We ran PBEsol on gallium iron oxide (GaFeO₃) (#148) and found that its maximum site-projected spin moment is 3.957 μB. As measured, GaFeO3 (Pc2_1n, Pna21) has an ordered moment of 4.5 μB (for Fe, Fe2 site). We ran r²SCAN on thallium nickel fluoride (Tl₂NiF₅) (#63) and found that its maximum site-projected spin moment is 1.630 μB. We ran r²SCAN on copper nickel fluoride (Cu₂NiF₆) (#136) and found that its maximum site-projected spin moment is 1.730 μB. We ran PBE+U on Cr3NbO7 (P-1) and found that its maximum site-projected spin moment is 3.050 μB. We ran r²SCAN on CoCa₃Si₂O₈ (#15) and found that its maximum site-projected spin moment is 2.720 μB. We ran PBE+U on silver manganese oxide (Ag₄MnO₃) (#40) and found that its maximum site-projected spin moment is 4.510 μB. We ran PBE+U on silver nickel oxide (Ag₃NiO₃) (#136) and found that its maximum site-projected spin moment is 0.000 μB. When barium lead ruthenium oxide (BaPbRu₂O₆) (#125) is calculated with HSE06, the maximum site-projected spin moment is 1.361 μB. When Mn3Sn2O9 (Cc) is calculated with PBE+U, the maximum site-projected spin moment is 3.820 μB. We ran PBE on bismuth chromite (#155) (-3% strain applied along the [0001] axis) and found that its maximum site-projected spin moment is 3.022 μB. Measurements on unstrained BiCrO3 (C2/c) find an ordered moment of 2.55 μB (for Cr, by neutron diffraction). When manganese bismuth telluride (MnBi₂Te₄) (#166) (-1.5% strain applied along the [11-20] axis) is calculated with LDA, the maximum site-projected spin moment is 4.172 μB, the elastic strain energy is 1.214 meV atom⁻¹ and the uniaxial stress σ (positive in tension) is -0.876 GPa. Experimentally, unstrained MnBi2Te4 (R-3m) has an ordered moment of 4.04 μB (for Mn, 10 K, neutron powder diffraction). When CuZrWO6 (P42nm) (-1% biaxial strain in the (110) plane) is calculated with PBEsol, the maximum site-projected spin moment is 0.624 μB and the average in-plane normal stress (+ tensile, − compressive) is -4.168 GPa. We ran r²SCAN on MnV2P2O10 (Fdd2) and found that its maximum site-projected spin moment is 4.650 μB. When vanadium titanium niobium oxide (VTiNbO₆) (#8) (biaxial ε∥ = +3%, (001) plane) is calculated with r²SCAN, the maximum site-projected spin moment is 1.766 μB. When sodium cobalt bismuth oxide (NaCo₂BiO₄) (#129) is calculated with PBE+U, the maximum site-projected spin moment is 2.620 μB. We ran r²SCAN on manganese iron bromide (MnFeBr₆) (#146) and found that its maximum site-projected spin moment is 3.855 μB. When a sheet of V2Se3Te is calculated with HSE06, the maximum site-projected spin moment is 1.396 μB. When chromium mononitride (#139) (biaxial ε∥ = +1.2%, (001) plane) is calculated with PBEsol, the maximum site-projected spin moment is 2.123 μB. Experiment gives unstrained CrN (phase not stated) an ordered moment of 2.36 μB (for Cr, 4.2 K, low-temperature distorted phase, neutron diffraction). We ran HSE06 on cesium potassium manganese fluoride (CsKMnF₄) (#107) (lattice fixed to that of RbKMnF₄) and found that its maximum site-projected spin moment is 4.627 μB. We ran LAK on wurtzite manganese monoxide ((0001)-layered antiferromagnetic order) and found that its maximum site-projected spin moment is 4.356 μB. Experiment gives MnO (Fm-3m) an ordered moment of 5 μB (for Mn, neutron diffraction). When intermetallic SrMnBi₂ (#119) (+0.75% strain applied along the [110] axis) is calculated with B3LYP, the maximum site-projected spin moment is 4.152 μB. Measurements on SrMnBi2 (I4/mmm) find an ordered moment of 3.75 μB (for Mn, at 10 K, by neutron diffraction, on a single crystal). We ran PBE+U on gadolinium platinum gold boride (GdPtAu₃B) (#191) and found that its maximum site-projected spin moment is 6.990 μB. When lithium iron gallium fluoride (LiFeGaF₆) (#150) is calculated with r²SCAN, the maximum site-projected spin moment is 3.720 μB. We ran PBEsol on a sheet of manganese bromide and found that its maximum site-projected spin moment is 4.555 μB. When cadmium manganese oxide (Cd₂Mn₃O₈) (#12) (biaxial ε∥ = +1.5%, (010) plane) is calculated with LDA, the maximum site-projected spin moment is 2.711 μB, the elastic strain energy is 4.391 meV atom⁻¹ and the average in-plane normal stress (+ tensile, − compressive) is 4.544 GPa. When a sheet of chromium sulfur bromide (uniaxially strained in-plane by -1.2%, normal to a shortest lattice vector) is calculated with r²SCAN, the maximum site-projected spin moment is 3.059 μB, the elastic strain energy is 1.529 meV atom⁻¹ and the uniaxial stress (tension positive) is -1.437 N/m. When MnSe (R-3m) is calculated with HSE06, the maximum site-projected spin moment is 4.456 μB. When WCo2 (Fd-3m) is calculated with WC (remark: doubtful: the smearing may have much effect on the result), the maximum site-projected spin moment is 0.000 μB. When hafnium titanium vanadium sulfide (HfTi₂VS₈) (#47) is calculated with HSE06, the maximum site-projected spin moment is 1.424 μB. We ran optB86b-vdW on nickel(II) chloride (#12) (remark: not the ground state) and found that its maximum site-projected spin moment is 1.440 μB. As measured, NiCl2 (CdCl2 type, R-3m) has an ordered moment of 2.11 μB (for Ni). We ran PBE on magnesium nickel germanide (Mg₆Ni₁₆Ge₇) (#225) and found that its maximum site-projected spin moment is 0.000 μB. When Sr2GaMnO5F (Pmmm) is calculated with PBE (remark: not the ground state), the maximum site-projected spin moment is 2.575 μB.